Simulation summary

KUO2S in P4mm; r2SCAN shifted to the HSE06 gap; absorption threshold for vertical transitions at α = 1 μm⁻¹ 3.89 eV; theoretical absorption threshold measured from the band-gap energy 0.83 eV; absorption threshold for vertical transitions at α = 10 μm⁻¹ 4.06 eV; coefficient of direct absorption for 589 nm light 0.00 per μm; ideal solar conversion efficiency of a 0.5 micron thick PV cell without phonon-assisted absorption 0.5 %
BaPd$_2$Al$_3$ in #63; r2SCAN meta-GGA; reflectivity at 450 nm 50 %; reflectivity at 550 nm 51 %; reflectivity at 633 nm 55 %; reflectivity at 650 nm 55 %
MnC₆N₂H₄Br₂ in P2₁; r2SCAN+rVV10 shifted to the HSE06 gap; n(0) 1.83; high-frequency dielectric constant 3.35; optical constant n at 589 nm 1.89; birefringence Δn at long wavelengths 0.268; Δn at 589 nm 0.309; absorption threshold for vertical transitions at α = 1 μm⁻¹ 2.76 eV
Rb$_2$KCdF$_6$ in #2; HSE06 hybrid DFT; theoretical minimum vertical gap between the valence and conduction bands 0.63 eV
Sc$_6$Ru$_2$Al in #71; r2SCAN meta-GGA; Sc 3d orbital occupancy per atom 1.8; barycentre of the filled part of the Sc 3d band referenced to the Fermi energy -1.62 eV; Ru 4d orbital occupancy per atom 7.6; barycentre of the filled part of the Ru 4d band referenced to the Fermi energy -2.34 eV; Al 3p orbital occupancy per atom 2.8; barycentre of the filled part of the Al 3p band referenced to the Fermi energy -1.95 eV
LiBa$_2$AlS$_4$ in #11; r2SCAN+rVV10; bulk modulus K 48 GPa
Hf$_4$ZrIn in #12; r2SCAN meta-GGA; absorption cross section per unit volume of a small sphere in water from 400 to 700 nm 16 μm²/μm³; absorption cross section per unit volume of a small sphere in water from 700 to 1350 nm 4.8 μm²/μm³
CsTlSeO$_4$ in #82; r2SCAN+rVV10 shifted to the HSE06 gap; n$_{⊥c}$ (λ = 589 nm) 1.68; c-axis refractive index at 589 nm 1.66
ZrTi$_2$V in #123; r2SCAN meta-GGA; average QTAIM atomic volume of Zr 21.8 Å3; average QTAIM atomic volume of Ti 15.6 Å3; average QTAIM atomic volume of V 20.0 Å3
Pd$_2$RhTe$_4$ in #12; r2SCAN meta-GGA; N(E$_F$) including spin-orbit coupling 0.49 per eV per atom
La$_6$CoIr$_2$Pd in #146; r2SCAN meta-GGA; ΔH$_f$ -0.51 eV/atom
KLiNpBr$_6$ in #163; r2SCAN+rVV10 shifted to the HSE06 gap; n$_{⊥c}$ (λ = 589 nm) 1.85; c-axis refractive index at 589 nm 1.83
CuNiF$_5$ in #2; r2SCAN+U; effective mass of electrons 2.40 mₑ
VSeI in #119; r2SCAN meta-GGA; mean V spin moment together with the spin it induces in its surroundings 1.99 μ_B
BaS3 in Aea2; r2SCAN+rVV10; ΔH$_f$ -1.27 eV/atom
RbAgZrTe2S in P21/m; r2SCAN+rVV10; electron effective mass along b 0.25 mₑ; conduction-band effective mass at 18° from [101] 1.7 mₑ; conduction-band effective mass at 8° from [10−1] 4.1 mₑ
Hf$_2$Al$_3$C$_4$ in #194; r2SCAN meta-GGA; hafnium 5d density of states at the Fermi energy per eV per hafnium atom 0.27; aluminum 3p density of states at the Fermi energy per eV per aluminum atom 0.009; carbon 2p density of states at the Fermi energy per eV per carbon atom 0.053
GeSiSe$_3$ in #12; r2SCAN+rVV10 shifted to the HSE06 gap; RI at 589 nm (14° from the c axis) 2.97; b-axis refractive index at 589 nm 3.00; n(589 nm) at 13° from the a axis 3.13
MgNiMnF$_6$ in #163; r2SCAN+U; m$_n$* parallel to the (001) plane 22 mₑ; effective mass of electrons along the crystallographic c axis 12 mₑ
Mo$_2$C in #164; r2SCAN meta-GGA; shear elastic modulus 151 GPa; E 385 GPa; Poisson's coefficient ν 0.27; theoretical density 9.04 g/cm^3; bulk modulus 283 GPa; universal anisotropy factor A$_U$ 0.17; vs experiment: density 9.06 g/cm³ (Mo2C type, hexagonal, x-ray); Mo2C (Pbcn): shear modulus 139 GPa (ultrasonic pulse-echo), Poisson's ratio 0.264 (ultrasonic pulse-echo), bulk modulus 307 GPa (by high-pressure x-ray diffraction); Mo2C (β, hexagonal, P63/mmc): Young's modulus 540 GPa
cubic perovskite lanthanum orthochromite; r2SCAN+U; maximum spin moment within an atomic sphere 2.31 μ_B; vs experiment: LaCrO3 (orthorhombic perovskite, Pnma): ordered moment 2.5 μB (for Cr, neutron diffraction)
Sr$_2$Zn$_5$Ga in #63; r2SCAN meta-GGA; closest Zn–Zn contact distance 2.56 angstrom; distance between the nearest zinc and gallium atoms 2.60 angstrom; distance between the nearest strontium and zinc atoms 3.19 angstrom
Ba$_3$Ag$_3$Sn in #12, 119Sn Mössbauer effect; r2SCAN meta-GGA; isomeric shift of Sn referred to CaSnO$_3$ or SnO$_2$ 1.95 mm/s; nuclear quadrupole splitting of Sn -0.81 mm/s; V$_{zz}$ at the Sn nucleus 8.81 ×10²¹ V/m²; EFG asymmetry parameter η at the Sn site 0.80
CsYW2O8 in P-3m1; r2SCAN meta-GGA; Cs 5p orbital occupancy per atom 6.0; Cs 5p-band center vs. VBM (occupied states) -5.39 eV; Y 4d orbital occupancy per atom 1.1; Y 4d-band center vs. VBM (occupied states) -2.55 eV; W 5d orbital occupancy per atom 3.2; W 5d-band center vs. VBM (occupied states) -3.13 eV